First-principles data

Bi2Te3 (bismuth(III) telluride) (space group R-3m, rhombohedral) (biaxially strained by -1.6% in the (0001) plane) was studied in PBE+D3(BJ), where its lattice constant a equals 4.323 Å, its lattice constant c equals 30.75 Å, its density equals 8.017 g/cm³, its mean distance to the nearest neighbour equals 3.091 Å, its shortest distance from Te to its first shell of neighbours equals 3.057 Å and its longest distance from Te to its first shell of neighbours equals 3.230 Å. Experiment gives unstrained Bi2Te3 (tellurobismuthite, R-3m) a = 4.39, c = 30.6 Å and a density of 7.815 g/cm³.
the cadmium magnesium oxide CdMg3O4 (space group Cm, monoclinic) was studied in MACE-MPA-0 (machine-learned potential), where its volume equals 13 Å³/atom.
Within SCAN, cubic Ag2O (space group Pn-3m) (-0.5% biaxial strain in the (001) plane) is found to have an energy relative to the unstrained cell of 0.178 meV/atom and a mean in-plane stress, positive in tension of -0.273 GPa.
WCrS2Se2 (space group P3m1, trigonal) (biaxially strained by -2% in the (0001) plane) was studied in DFT (PBEsol), where its calculated band gap equals 0.3 eV.
BN (boron nitride) (space group P-6m2, hexagonal) (biaxially strained by +2% in the (0001) plane) was studied in GW (G0W0 from PBE), where its calculated smallest direct gap equals 5.683 eV. In the lab, BN (hexagonal (layered), P63/mmc) shows a smallest direct gap of 6.42 eV (film, 300 K, photocurrent excitation spectroscopy).
the vanadium niobium oxide VNbO4 (space group Cmmm, orthorhombic) (-3% [100] uniaxial strain) was studied in HSE06 hybrid DFT, where its largest spin moment on one atom equals 1.484 μB.
Hg4TeSe2S (space group P-42m) was studied in Stillinger-Weber (force field), where its bulk modulus equals 52 GPa.
Within DFT (PBE), the lead titanium antimonide PbTiSb2 (space group R3m, rhombohedral) (-2.4% [0001] uniaxial strain) is found to have a mean transverse strain of 0.842 %.